Calculated properties

We ran r2SCAN meta-GGA on Ti6Pb2O (#164) and found that its volume is 17 Å³/atom.

When the point defect Cu_{Mg} (site 2 of 2) in Mg2Cd3Zn3S8 (#6) (1/4 substitution) is calculated with DFT (PBEsol) (remark: doubtful: the moment doesn't fit the electron count, so bands are partly filled on this k-mesh), the net spin moment of the cell is 0.557 μB and the largest spin moment on one atom is 0.200 μB.

We ran PBEsol+DMFT on a ScTiAg4(110) slab (#123) (9.7-Å-thick slab) and found that its largest lasting moment of a d shell in the paramagnet is 1.302 μB and its largest instantaneous moment of a d shell is 2.005 μB.

We ran HSE06 hybrid DFT on SrBiNO5 (#1) and found that its lattice constant a is 5.693 Å, its lattice constant b is 5.834 Å and its lattice constant c is 7.876 Å.

We ran BEEF-vdW on PbAtI (Cm) and found that its mean electron effective mass is 0.32 m_e.

When Ti5Te4 (I4/m) is calculated with MACE-MPA-0 (machine-learned potential), the volume is 22 Å³/atom. As measured, it has a volume of 21.65 Å³/atom (diffraction).

When MgZn2O3 (#9) is calculated with DFT (PBEsol), the calculated widest gap near the Fermi level is 1.448 eV and the calculated gap between filled and empty levels is 1.448 eV. In experiments on MgZn2O3 (alloy, P63mc), the band gap is 3.99 eV (film, optical transmission).

We ran HISS on a BaZrO3(11-20) slab (#167) (5.9-Å-thick slab) and found that its calculated smallest direct gap is 5.515 eV. When bulk BaZrO3 (cubic perovskite, Pm-3m) is measured, the smallest direct gap is 4.86 eV (UV-visible transmittance).

We ran DFT (PBEsol) on NaAgInGaTe4 (#82) and found that its density is 5.170 g/cm³, its mean distance to the nearest neighbour is 2.717 Å, its lattice constant a is 6.224 Å, its lattice constant c is 13.69 Å, its mean distance from In to its 4 nearest neighbours is 2.816 Å and its mean distance from Ga to its 4 nearest neighbours is 2.642 Å.

We ran DFT (PBEsol) on a NpCl4(110) slab (#141) (11.6-Å-thick slab) (remark: doubtful) and found that its work function is 6.3 eV.

We ran DFT (PBEsol) on the point defect Ca_{Sr} in SrCuCrAs2 (#119) (1/5 substitution) and found that its density of states within about 0.4 eV of the Fermi level is 0.478 states/eV per atom, its spin polarisation near the Fermi level is 70.78 %, its net spin moment of the cell is 14.79 μB and its largest spin moment on one atom is 2.804 μB.

We ran DFT (PBEsol) on Br substituting for S (site 2 of 3) in V5S8 (C2/m) (1 in 16) (remark: doubtful: the moment doesn't fit the electron count, so bands are partly filled on this k-mesh) and found that its density of states within about 0.4 eV of the Fermi level is 0.638 states/eV per atom, its spin polarisation near the Fermi level is 19.86 %, its net spin moment of the cell is 3.421 μB and its largest spin moment on one atom is 1.462 μB.

When a (001) film of Sc6Ag5Sn (about 7 Å thick ({110} on the underlying cubic axes), with Cu for the outermost Ag) is calculated with DFT (PBEsol), the mean distance to the nearest neighbour is 2.785 Å, the height between the outermost atoms is 4.721 Å and the distance from a replaced site to the nearest atom of the rest of the film is 2.652 Å.

When a BaMnRuP2(100) slab (#119) (3.9-Å-thick slab) is calculated with r2SCAN meta-GGA, the density of states within about 0.2 eV of the Fermi level is 0.517 states/eV per atom, the spin polarisation near the Fermi level is 30.03 % and the largest spin moment on one atom is 3.601 μB.

We ran SevenNet-l3i5 (machine-learned potential) on the point defect Cr_{Sn} in rock-salt SnTe (#225) (1/16 substitution) and found that its substitution energy is 0.8 eV.

When Li substituting for Mo in TaMoN (P4/nmm) (25% Li) is calculated with rev-vdW-DF2, the density of states within about 0.4 eV of the Fermi level is 0.436 states/eV per atom.

We ran r²SCAN+SOC on the point defect Zr_{Ta} (site 1 of 2) in Ta2MoAlN2 (#11) (1/8 substitution) and found that its density of states within about 0.4 eV of the Fermi level is 0.336 states/eV per atom.

We ran SevenNet-0 (machine-learned potential) on MgZr3Ir2NiAl2 (Amm2) and found that its shear modulus (Hill average) is 18.68 GPa, its Young's modulus (Hill average) is 53.34 GPa, its Poisson's ratio (Hill average) is 0.427, its longitudinal speed of sound in a polycrystal is 4.201 km/s, its transverse speed of sound in a polycrystal is 1.495 km/s and its elastic Debye temperature is 194.6 K.

When the point defect Zr_{Y} in Y2MnIr4Si3 (#115) (1/8 substitution) is calculated with r2SCAN meta-GGA (remark: not the ground state), the lattice constant a is 4.050 Å, the lattice constant c is 10.19 Å, the mean distance from the doped site to its 16 nearest neighbours is 3.149 Å and the change in volume per atom is -0.696 %.

When a two-dimensional (2D) nanosheet of AlB7N4P4 (#8) (2L) is calculated with DFT-LDA, the density of states within about 0.2 eV of the Fermi level is 0.073 states/eV per atom.

We ran r²SCAN+rVV10 on BaNiGa2 (#63) and found that its density of states within about 0.2 eV of the Fermi level is 0.563 states/eV per atom.

When the point defect Ir_{Ni} in BaNiO3 (#186) (1/6 substitution) is calculated with optB88-vdW, the net spin moment of the cell is 0.999 μB and the largest spin moment on one atom is 0.624 μB.

We ran HSE06 hybrid DFT on a neutral Ag vacancy (site 3 of 3) in Ag5Cu (P4/mmm) (24-atom cell) and found that its density of states within about 0.4 eV of the Fermi level is 0.233 states/eV per atom.

We ran OFR2 on Hf2Al2Si2C5 (R3m) and found that its density of states within about 0.4 eV of the Fermi level is 0.151 states/eV per atom.